| Crystal | Space group | System | Method | Remark | Result | experiment |
|---|---|---|---|---|---|---|
| monoclinic Lu₂O₃ | C2/m | (201̄) face | r²SCAN | - | specific surface energy 0.96 J m-2 | - |
| Zr2SiAsPo2 | P-4m2 | - | the Boltzmann equation for a metal (on r2SCAN's electron-phonon coupling, with PBEsol's spin-orbit correction) | - | r2SCAN electron mean free path at room temperature, including any spin-orbit correction 12.3 nm; phonon-limited electrical resistivity at room temperature (r2SCAN, including any spin-orbit correction) 23.40 μΩ-cm; r2SCAN square-wire resistivity ρ (w = 8 nm, T = 300 K, any SOC correction included) 30.0 μΩ-cm; Drude relaxation time at room temperature (r2SCAN, with any spin-orbit correction) 17.2 fs; resistivity anisotropy ρ_max/ρ_min 40.15; phonon contribution to the resistivity at room temperature along the best-conducting axis 15.79 μΩ-cm | - |
| cubic ZnO₂ | - | (100) face | r²SCAN | - | specific surface energy 0.80 J m-2 | - |
| Zn3InGaO6 | R3m | - | r²SCAN | - | max. principal κL (300 K, BTE, r2SCAN) 27.76 W/(m·K) | - |
| In₄SbAs₃ | P4̄3m | - | r2SCAN+rVV10 | - | visible light transmittance of a film 10 nm thick 36 %; −Re(ε)/Im(ε) at a wavelength of 633 nm 0.00; reflectance at 633 nm 41 %; 633 nm reflectivity contrast between light polarizations 0 points; redness minus yellowness (a* − b*) -1.2 | - |
| Hf₄TiC₅ | I4/m | - | the Boltzmann equation for a metal (on r2SCAN's electron-phonon coupling, with PBEsol's spin-orbit correction) | - | r2SCAN electron mean free path at room temperature, including any spin-orbit correction 20.9 nm; phonon-limited electrical resistivity at room temperature (r2SCAN, including any spin-orbit correction) 17.22 μΩ-cm; r2SCAN square-wire resistivity ρ (w = 8 nm, T = 300 K, any SOC correction included) 45.0 μΩ-cm; Drude relaxation time at room temperature (r2SCAN, with any spin-orbit correction) 25.3 fs; resistivity anisotropy ρ_max/ρ_min 1.05; phonon contribution to the resistivity at room temperature along the best-conducting axis 16.96 μΩ-cm | - |
| Mg3Ir2P2 | Cmcm | (041) surface | r²SCAN | - | specific surface energy 1.25 J m-2 | - |
| scheelite-type CaMoO₄ | I4₁/a | (001) face | r²SCAN | - | VBM depth below vacuum 7.74 eV | - |
| CdAlBiTe | R3m | - | r²SCAN | - | max. principal κL (300 K, BTE, r2SCAN) 7.02 W/(m·K) | - |
| 2H-CuScO2 | P63/mmc | temperature: 300, bands: hse06, carriers: holes, doping: 19 | strained cells' levels (r2SCAN, without spin-orbit coupling) | - | valence-band deformation potential 0.7 eV | - |
| NaAg₄Ga₂ | I4/mmm | (101) face | r²SCAN | - | work function φ 3.46 eV | - |
| NdMoBO₆ | P2₁/c | - | r2SCAN+D4 | - | K0 97 GPa | - |
| CrVO4-type VPO₄ | Cmcm | double counting: following, bands: r2scan, kelvin: 1200, wavelength: 633 | r2SCAN+DMFT at 1200 K with no U on the anions | - | reflectance at a wavelength of 633 nm from dynamical mean-field theory 9 % | - |
| Hf3O3N2 | Cmcm | - | HSE | - | κ_lat (a axis, 300 K, HSE06 BTE) 17.32 W/(m·K); κL along b at room temperature (BTE, HSE06) 12.91 W/(m·K); c-axis lattice thermal conductivity at room temperature from the Boltzmann transport equation with HSE06 18.39 W/(m·K); cutoff MFP giving half of the total lattice thermal conductivity at room temperature by the BTE with the HSE06 hybrid functional 108.4 nm; isotropic average of κl at room temperature in the absence of isotopic disorder (HSE06 Boltzmann transport calculation) 16.27 W/(m·K); Γ_4ph/Γ_total of heat-carrying modes (300 K, BTE, HSE06) 5.0 % | - |
| CuHg₂AlTe₄ | I4̄ | temperature: 300, mass of: Hg, mass: 112.4 | Boltzmann equation in r2SCAN+rVV10, with Hg's mass set to 112.4 | - | wave-like tunneling fraction of the lattice thermal conductivity at room temperature from the Boltzmann transport equation in r2SCAN with the mass of one element altered 5.38 %; relative weight of four-phonon processes in the scattering of heat-conducting phonons at room temperature after changing the mass of one atomic species (r2SCAN Boltzmann transport) 28.4 %; mean free path Λ50 at which the normalized cumulative κ_lat reaches 0.5 (r²SCAN BTE, one element's mass modified, T = 300 K) 73.8 nm; lattice thermal conductivity along the a axis at room temperature from the Boltzmann transport equation in r2SCAN with the atomic mass of one element changed 1.66 W/(m·K); phonon thermal conductivity along the b axis at room temperature from r²SCAN Boltzmann transport calculations with the mass of one atomic species modified 1.66 W/(m·K); lattice thermal conductivity along the c axis at room temperature (BTE, r2SCAN, one element's mass modified) 1.62 W/(m·K) | - |
| NiIn₄Sn₄ | Cmmm | - | Meep, on r2SCAN+rVV10 | - | ER of the wire-grid polarizer (WGP) at 365 nm 28.7 dB; pass-axis transmittance of the wire grid at 365 nm 79 % | - |
| Ca₃Pd₄Ge₄ | Immm | - | r2SCAN, for the best-conducting or the mean polarisation | above a zero of ε1 at 3.03 eV that is too damped to count | lowest plasmon energy ħω_p (highest-conductivity or averaged polarization) 14.05 eV | - |
| GaCr(BO₃)₂ | R3̄ | - | r2SCAN+U | - | mean atomic volume 8.6 Å³/atom | - |
| ErTl | Pm-3m | - | r²SCAN | - | density 11.79 g/cm³; decomposition energy (negative if stable) 24 meV/atom; DOS at EF 0.72 per eV per atom | - |
| Zn2PN3 | Cmc21 | temperature: 300, mass of: P, mass: 50.9 | Boltzmann equation in r2SCAN, with P's mass set to 50.9 | - | average lattice thermal conductivity at room temperature (BTE, r2SCAN) with the atomic mass of one element changed 30.23 W/(m·K); largest principal value of the r2SCAN BTE lattice thermal conductivity tensor at room temperature with the mass of one element artificially altered 33.18 W/(m·K); smallest principal component of the lattice thermal conductivity tensor at room temperature from the Boltzmann transport equation with r²SCAN and a modified mass for one element 27.60 W/(m·K); κ_lat anisotropy ratio (max/min) at room temperature from the r2SCAN phonon BTE with mass substitution on a single element 1.20; orientationally averaged lattice thermal conductivity κl at room temperature with monoisotopic elements and mass substitution on one species (Peierls–Boltzmann equation, r2SCAN) 31.43 W/(m·K); mean relative phonon linewidth at room temperature (BTE, r2SCAN, one element's mass changed) 1.17 % | - |
| La₄O | Pm3̄m | - | r2SCAN+rVV10, with independent particles | - | extinction coefficient k of the film at 193 nm 1.27; n_film(193 nm) 0.80; film thickness required to reach an optical density of 3 at 193 nm 90 nm | - |
| Sc₆AsS₃ | C2/m | - | r²SCAN | - | K0 80 GPa | - |
| LiScSi₂O₆ | C2/c | - | HSE | - | formation enthalpy -3.06 eV/atom | - |
| A15 Nb₃Bi | - | (210) face | r²SCAN | - | specific surface energy 1.91 J m-2 | - |
| Fe₂TiO₅ | Cmcm | - | r2SCAN+U | - | computed EP at the smallest direct gap 0.00 eV; computed absorption onset relative to the band gap 0.11 eV; 589 nm birefringence 0.037; index of refraction n for 589 nm light 2.56 | refractive index = 2.39 (pseudobrookite, at 589 nm) |
| Cu3Mg2AsO6 | R-3c | - | Kwant, on bands from HSE06 with spin-orbit coupling | - | zero-bias tunneling resistance 4.7 log₁₀ of Ω cm²; reverse tunneling current at VR = 0.3 V -2.8 log₁₀ of A/cm² | - |
| Ca₅In₂Sb₆ | Pbam | - | HSE | - | computed minimum direct band gap 0.63 eV; computed band gap in the presence of spin-orbit coupling 0.54 eV | band gap = 0.64 eV (orthorhombic), optical gap = 0.64 eV (Ca5Ga2As6 type, optical absorption) |
| A15 Nb3Sn | Pm-3n | - | r²SCAN | - | mean atomic volume 18.6 Å³/atom | volume = 18.49 Å³/atom (diffraction) |
| Rb₃SiS₃ | C2/m | - | HSE | - | net spin moment 0.00 μB/atom | - |
| Cd6SnO8 | Fm-3m | - | r²SCAN | - | formation enthalpy -1.38 eV/atom | - |
| Sc₂CoCuSn₂ | Pmc2₁ | (011) face, treated as non-magnetic | GGA-PBEsol | - | specific surface energy 1.25 J m-2 | - |
| monoclinic Cu₂SiS₃ | - | (110) face, differently terminated | r2SCAN+rVV10 | - | specific surface energy 0.69 J m-2 | - |